Computed values

MoSe2, sheet by PBE0@PBE -> ionisation energy 5.86 eV
Sn2N2S (P63/mmc) by r2SCAN -> cell volume per atom 15.0 Å3/atom
In2PAs (P-4m2), +2.25% shear deformation between [001] and [100] by GFN1-xTB (tight binding) -> strain energy per atom 1.006 meV atom⁻¹, stress in shear 0.537 GPa
Ru2PbSrO6 (Pmma), Pmma-ordered, unlike-pair fraction 33% by PBE -> density 7.854 g cm⁻³, ⟨d_NN⟩ 2.108 Å, unit cell dimension a 5.588 Å, b-axis length 7.904 Å, unit-cell edge length c 5.677 Å
GaZn2Zr (P4/mmm) by MACE-MPA-0 (machine-learned potential) -> E_f -0.43 eV atom⁻¹
2H-NbLiS2, [11-20] axis strained uniaxially by -1.2% by CHGNet 0.3.0 (machine-learned potential) -> strain energy per atom 0.484 meV atom⁻¹, applied uniaxial stress (σ > 0 for tension) -0.763 GPa
CdMg2PI2Cl (P4/mmm), [001] axis strained uniaxially by -2% by PBE -> cell volume per atom 26.6 Å3/atom
pyrochlore-type indium disilicate, at 6 gigapascals by r2SCAN -> unit cell dimension a 9.373 Å, density 6.417 g cm⁻³, ⟨d_NN⟩ 1.852 Å, mean distance between the silicon site and the 6 closest atoms 1.786 Å; vs measured: In2Si2O7 (C2/m) at ambient pressure: density 5112 kg/m³; In2Si2O7 (Fd-3m) at ambient pressure: a = 9.413 Å (powder, X-ray diffraction)
silica (C2/c), -0.75% (001) biaxial strain by PBE -> average electron effective mass 0.54 m_0; vs measured: SiO2 (amorphous): electron mass 0.5 m_e (film, tunnelling effective mass, thermally grown thin oxide, Fowler-Nordheim tunnelling)
rock-salt scandium nitride (Fm-3m) by PET-OMat-S (machine-learned potential) -> Hill-averaged shear modulus G_H 151.8 GPa, Hill Young's modulus E_H 361.9 GPa, C11 377.7 GPa, C12 104.8 GPa, C44 163.0 GPa, ν_H 0.192
α-titanium (P63/mmc) by PBEsol -> density 4.766 g cm⁻³, ⟨d_NN⟩ 2.840 Å, unit cell dimension a 2.896 Å, unit-cell edge length c 4.592 Å, mean distance between the titanium site and the 12 closest atoms 2.868 Å; vs measured: density 4.5 g/cm³ (α, hexagonal), a = 2.95, c = 4.65 Å (α (hcp))
Pb2ZrNbO6 (P4mm) by PBEsol (remark: doubtful: it includes the strain energy of another functional's geometry) -> E_f -2.28 eV atom⁻¹
Ge2SbAsS5 (P3m1) by rev-vdW-DF2 -> hole effective mass (harmonic mean over directions) 1.124 m_0
vanadyl molybdate (I4mm) by PBE -> unit cell dimension a 5.109 Å, unit-cell edge length c 8.949 Å, density 3.226 g cm⁻³, ⟨d_NN⟩ 1.825 Å
AlGaScN3 (P3m1) by PBEsol -> C13 93.93 GPa, C33 504.9 GPa, C44 118.4 GPa, ν_H 0.244, speed of sound (longitudinal, polycrystalline) 8.947 km s⁻¹, polycrystalline transverse sound velocity 5.204 km s⁻¹
CuPb2TeO6 (I4/m) by r2SCAN -> unit cell dimension a 5.411 Å, unit-cell edge length c 8.850 Å, density 8.993 g cm⁻³, ⟨d_NN⟩ 2.088 Å, shortest O–neighbor distance in the first coordination shell 1.931 Å, d_max from O to its first coordination shell 1.970 Å
Ta3VO8 (P2/m), +2% biaxial strain in the (001) plane by PBE -> electronic density of states near the Fermi level (within about 0.4 eV) 0.464 states/eV per atom, spin polarization ratio near the Fermi energy 33.56 %, largest local magnetic moment (spin contribution) 2.101 Bohr magnetons, average in-plane stress (σ_xx + σ_yy)/2 (tensile > 0) 4.430 GPa
Mg3MnO4 (C2/m), -1.5% uniaxial strain along [001] by PBEsol -> cell volume per atom 9.6 Å3/atom
Mn2Sr3O8 (R-3m) by r2SCAN -> net magnetic moment μ 0.31 Bohr magnetons per atom
Zn2MgSe3 (P3m1) by PBE -> E_f -0.88 eV atom⁻¹
W3S4Se2, sheet, -1.2% biaxial strain in its plane by r2SCAN (remark: doubtful) -> ionisation energy 5.40 eV
Al2NP (P3m1) by PBE (remark: without LO-TO splitting) -> maximum zone-center phonon frequency (no LO-TO splitting) 632 cm⁻¹
Ga3O4 (Fd-3m) by PBEsol -> calculated E_gap 0.00 eV
Ta2ScLaO8 (P2), at the lattice parameters of LaYTa2O8 by PBE0 -> calculated minimum direct band gap 6.283 eV